Simulation summary

optB88-vdW gives MoReS2Se2 (P-6m2, hexagonal) (-1.5% uniaxial strain along [11-20]) a volume of 19.2 Å³ per atom. In experiments on TaC (Fm-3m), the volume is 11.04 Å³/atom (diffraction). DFT-LDA gives rock-salt TaC (Fm-3m, cubic) a volume of 10.8 Å³ per atom. Experimentally, unstrained Ta2O5 (Pmmm) has a volume of 12.73 Å³/atom (diffraction). DFT-LDA gives Ta2O5 (Cmmm, orthorhombic) (+1.5% uniaxial strain along [001]) a volume of 13.6 Å³ per atom. AM05 gives LuYAl2O6 (Imm2) a volume of 10.0 Å³ per atom.